Simulation summary

| compound | space group | system | method | remark | result | experimental value |
|---|---|---|---|---|---|---|
| Pd2Ni5 | C2/m | (100) surface, 4.0 Å film | DFT-LDA | doubtful: it includes the strain energy of another functional's geometry | surface energy 2.86 J/m2 | - |
| (11-20)-oriented trigonal Ga3P2Sb surface | P3m1 | d_slab = 7.9 Å | HSE | - | calculated band gap 1.47 eV | Ga3P2Sb (alloy, F-43m): band gap = 1.65 eV (film) |